Within DFT (r2SCAN), intermetallic TaRhCo in P6_3/mmc, no. 194 (+3% (0001) biaxial strain) (remark: without LO-TO splitting) is found to have a top optical phonon of 280 cm⁻¹. LaSc3GaN5 in R3m was studied in DFT (r2SCAN) (remark: without LO-TO splitting), where its top optical phonon equals 629 cm⁻¹. delta-WN in P-6m2 (+2.25% shear strain between [0001] and [1-100]) was studied in DFT (r2SCAN) (remark: without LO-TO splitting), where its top optical phonon equals 505 cm⁻¹. Within DFT (r2SCAN), Sr2AlNbO6 in Fm-3m (+1.5% uniaxial strain along [111]) (remark: without LO-TO splitting) is found to have a top optical phonon of 839 cm⁻¹. Within DFT (LDA), MgAs2 (magnesium arsenide) in I4_122, no. 98 (remark: without LO-TO splitting) is found to have a top optical phonon of 304 cm⁻¹. InGa2AlAs4 (indium gallium aluminum arsenide) in P3m1, no. 156 was studied in DFT-PBEsol (remark: without LO-TO splitting), where its top optical phonon equals 361 cm⁻¹. Within DFT-PBEsol, Al3As2Sb in P3m1, no. 156 (under an applied pressure of 4 GPa) (remark: without LO-TO splitting) is found to have a top optical phonon of 397 cm⁻¹. B2CaGa2O7 in R32, no. 155 was studied in SevenNet-l3i5 (machine-learned potential) (remark: without LO-TO splitting), where its top optical phonon equals 1208 cm⁻¹. As measured, NbAs (I41md) has a highest zone-centre phonon of 268 cm⁻¹ (at room temperature, by Raman spectroscopy, on a single crystal). Within HISS, niobium arsenide in P4/nmm, no. 129 (remark: without LO-TO splitting) is found to have a top optical phonon of 246 cm⁻¹. Within hybrid DFT (HSE06), CsAlSe3 (cesium aluminum selenide) in Cc, no. 9 (+1.6% equibiaxial strain in (001), other strain components zero) (remark: without LO-TO splitting) is found to have a top optical phonon of 403 cm⁻¹. Within PET-MAD-S 1.6 (machine-learned potential), CdCu6Si (cadmium copper silicide) in P-6m2, no. 187 (remark: without LO-TO splitting) is found to have a top optical phonon of 252 cm⁻¹. Within SevenNet-l3i5 (machine-learned potential), S8SnVWZr in P-1, no. 2 (remark: without LO-TO splitting) is found to have a top optical phonon of 322 cm⁻¹. AsClSe in P3m1, no. 156 was studied in HSE06+D3 (remark: without LO-TO splitting), where its top optical phonon equals 290 cm⁻¹. ordered Sn0.3Si0.7 in I-4m2, no. 119 (under uniaxial strain of -3% in the [110] direction) was studied in DFT-PBEsol (remark: without LO-TO splitting), where its top optical phonon equals 469 cm⁻¹. Within PET-MAD-S 1.6+D3(BJ) (machine-learned potential), stibnite antimony trisulfide in Pnma, no. 62 (remark: without LO-TO splitting) is found to have a top optical phonon of 331 cm⁻¹. B2 CoGa in Pm-3m (+4.5% shear strain between [001] and [110]) was studied in DFT-PBEsol (remark: without LO-TO splitting), where its top optical phonon equals 274 cm⁻¹.